Simulation summary

[r2SCAN] PdMg4Y in Pmma: volume = 22.4 Å³/atom
[r2SCAN] Zr3GeSi in Cmmm: volume = 19.1 Å³/atom
[r²SCAN+rVV10] UMnLiSe4 in Imma: volume = 24.4 Å³/atom
[r2SCAN] BiZrHfP in P-3m1: volume = 21.6 Å³/atom
[r2SCAN] ZrPdAuZn in F-43m: volume = 17.1 Å³/atom
[r2SCAN] Al6ScY2 in P6/mmm: volume = 20.1 Å³/atom
[r2SCAN] Sn4Au3Ba in P4/mmm: volume = 25.8 Å³/atom
[r²SCAN+rVV10] C16H10Fe4O12S4 in P-1: volume = 13.4 Å³/atom; vs experimental value: volume = 14.74 Å³/atom (293 K, diffraction)
[r2SCAN] CaBi2NbO8 in Cmmm: volume = 13.8 Å³/atom
[r2SCAN] dysprosium dihydride (DyH2) in Fm-3m: volume = 11.6 Å³/atom; vs experimental value: volume = 11.72 Å³/atom (diffraction)
[r2SCAN] HfTi2Ni3PdAs4 in Pm: volume = 15.5 Å³/atom
[r2SCAN] Ti2CrTe4 in C2/m: volume = 25.3 Å³/atom
[r2SCAN] Zn2K3F9 in P-3m1: volume = 14.2 Å³/atom
[r2SCAN] Eu2SiO3Cl2 in I4/m: volume = 18.4 Å³/atom; vs experimental value: volume = 18.63 Å³/atom (diffraction)
[r²SCAN+rVV10] C14H15ClHg2I2N2OS in P-1: volume = 12.9 Å³/atom
[r²SCAN+U] Cr4Li3O8 in R-3m: volume = 9.3 Å³/atom